LDA gives Mg3ZnSe4 (P3m1) a C13 of 37.95 GPa, a C33 of 93.01 GPa, a C44 of 14.31 GPa, a Poisson's ratio (Voigt–Reuss–Hill average) of 0.355, a polycrystalline longitudinal elastic wave velocity v_l of 4.517 km/s and a polycrystalline transverse sound velocity of 2.141 km/s.

PBE+D3(BJ) gives ordered In0.5Ga0.5Se (No. 160) a C13 of 12.14 GPa, a C33 of 35.86 GPa, a C44 of 11.09 GPa and a Poisson's ratio (Voigt–Reuss–Hill average) of 0.249.

PBE+D3(BJ) gives Zn3SeTe2 (No. 156) a C13 of 31.16 GPa, a C33 of 96.37 GPa and a C44 of 20.73 GPa.

PBEsol gives B3NP2 (No. 156) a C13 of 65.97 GPa, a C33 of 529.3 GPa, a C44 of 156.9 GPa, a Poisson's ratio (Voigt–Reuss–Hill average) of 0.191, a calculated Vickers hardness (empirical relation) of 23.25 GPa and a polycrystalline longitudinal elastic wave velocity v_l of 11.42 km/s.

LDA predicts that In3PAs2 (No. 156) (remark: doubtful) has a C13 of 36.86 GPa, a C33 of 115.5 GPa and a C44 of 23.53 GPa.

PBEsol predicts that ε-HfH2 (I4/mmm) has a C13 of 127.5 GPa, a C33 of 181.0 GPa, a C44 of 41.45 GPa, a Poisson's ratio (Voigt–Reuss–Hill average) of 0.397, a polycrystalline longitudinal elastic wave velocity v_l of 4.150 km/s and a polycrystalline transverse sound velocity of 1.715 km/s.

GFN1-xTB (tight binding) gives WMoS2Se2 (No. 187) (remark: doubtful: it relaxed to a cell whose proportions differ from the given one's by over 8%) a C13 of 10.69 GPa, a C33 of 90.31 GPa and a C44 of 12.07 GPa.

PBEsol predicts that HfZn2Ga (P4/mmm) has a C13 of 73.82 GPa, a C33 of 193.2 GPa, a C44 of 82.07 GPa, a Poisson's ratio (Voigt–Reuss–Hill average) of 0.240, a polycrystalline longitudinal elastic wave velocity v_l of 4.672 km/s and a polycrystalline transverse sound velocity of 2.733 km/s.

PBE+D3(BJ) predicts that Ga4TeSe2S (No. 156) has a C13 of 11.16 GPa, a C33 of 38.70 GPa and a C44 of 9.41 GPa.

PBE gives CsLiS (P63/mmc) a C13 of 11.03 GPa, a C33 of 47.23 GPa, a C44 of 14.00 GPa, a Poisson's ratio (Voigt–Reuss–Hill average) of 0.224, a polycrystalline longitudinal elastic wave velocity v_l of 3.650 km/s and a polycrystalline transverse sound velocity of 2.177 km/s.

PBE gives YAlN2 (No. 156) a C13 of 106.9 GPa, a C33 of 201.9 GPa, a C44 of 30.29 GPa, a Poisson's ratio (Voigt–Reuss–Hill average) of 0.357, a polycrystalline longitudinal elastic wave velocity v_l of 6.720 km/s and a polycrystalline transverse sound velocity of 3.173 km/s.

PBEsol predicts that ZrN (No. 194) (at the lattice parameters of TaN) has a C13 of 271.3 GPa, a C33 of 775.8 GPa, a C44 of 148.8 GPa, a Poisson's ratio (Voigt–Reuss–Hill average) of 0.319, a polycrystalline longitudinal elastic wave velocity v_l of 8.792 km/s and a polycrystalline transverse sound velocity of 4.529 km/s. Experimentally, unstrained ZrN (Fm-3m) has a Poisson's ratio of 0.25.

PBEsol gives Ba2SrO3 (No. 164) a C13 of 55.05 GPa, a C33 of 143.7 GPa and a C44 of 51.38 GPa.

PW91 gives RhNiAl2 (No. 123) a C13 of 151.1 GPa, a C33 of 233.7 GPa and a C44 of 114.2 GPa.

PBE predicts that ordered AlSb0.5As0.5 (No. 115) has a C13 of 41.20 GPa, a C33 of 88.08 GPa, a C44 of 42.26 GPa, a Poisson's ratio (Voigt–Reuss–Hill average) of 0.254, a calculated Vickers hardness (empirical relation) of 5.065 GPa and a polycrystalline longitudinal elastic wave velocity v_l of 5.106 km/s.

PBE+D3(BJ) gives MoSeTe (No. 187) a C13 of 14.93 GPa, a C33 of 68.98 GPa, a C44 of 26.94 GPa and a Poisson's ratio (Voigt–Reuss–Hill average) of 0.189.

PBE gives TiAl (No. 123) (at the lattice parameters of MnAl) a C13 of 211.3 GPa, a C33 of 267.2 GPa and a C44 of 195.6 GPa.

PBE gives BeZnS2 (No. 156) a C13 of 39.91 GPa, a C33 of 179.4 GPa and a C44 of 37.36 GPa.

PBE predicts that wurtzite ZnO has a C13 of 92.93 GPa, a C33 of 198.3 GPa, a C44 of 35.84 GPa, a Poisson's ratio (Voigt–Reuss–Hill average) of 0.358, a polycrystalline longitudinal elastic wave velocity v_l of 5.801 km/s and a polycrystalline transverse sound velocity of 2.728 km/s. Measurements on ZnO (P63mc) find a C13 of 105.1 GPa (zincite, single crystal, 298 K), a C33 of 211 GPa, a C44 of 42.5 GPa (at room temperature, on a single crystal), a Poisson's ratio of 0.353 (wurtzite, single crystal, 298 K, Hill average from single-crystal constants, ultrasonic pulse), a longitudinal speed of sound of 6400 m/s (hexagonal, point group 6mm, single crystal, extensional mode) and a transverse speed of sound of 2945 m/s (single crystal, thickness shear mode).

PBEsol gives Zn2InAl3O8 (R-3m) a C13 of 105.8 GPa, a C33 of 373.1 GPa, a C44 of 78.22 GPa, a Poisson's ratio (Voigt–Reuss–Hill average) of 0.285, a polycrystalline longitudinal elastic wave velocity v_l of 7.595 km/s and a polycrystalline transverse sound velocity of 4.161 km/s.

LDA gives TiSiC2 (No. 156) a C13 of 142.9 GPa, a C33 of 188.8 GPa and a C44 of 74.19 GPa.

PBE+D3(BJ) predicts that ordered In0.75Ga0.25Se (No. 156) has a C13 of 11.30 GPa, a C33 of 37.25 GPa, a C44 of 8.59 GPa and a Poisson's ratio (Voigt–Reuss–Hill average) of 0.268.

PBEsol predicts that YTaC2 (No. 166) has a C13 of 128.1 GPa, a C33 of 433.9 GPa, a C44 of 171.5 GPa, a Poisson's ratio (Voigt–Reuss–Hill average) of 0.210, a polycrystalline longitudinal elastic wave velocity v_l of 6.811 km/s and a polycrystalline transverse sound velocity of 4.127 km/s.

PBEsol predicts that Sn2CGe (No. 115) has a C13 of 57.95 GPa, a C33 of 119.6 GPa, a C44 of 50.22 GPa, a Poisson's ratio (Voigt–Reuss–Hill average) of 0.291, a calculated Vickers hardness (empirical relation) of 5.721 GPa and a polycrystalline longitudinal elastic wave velocity v_l of 4.564 km/s.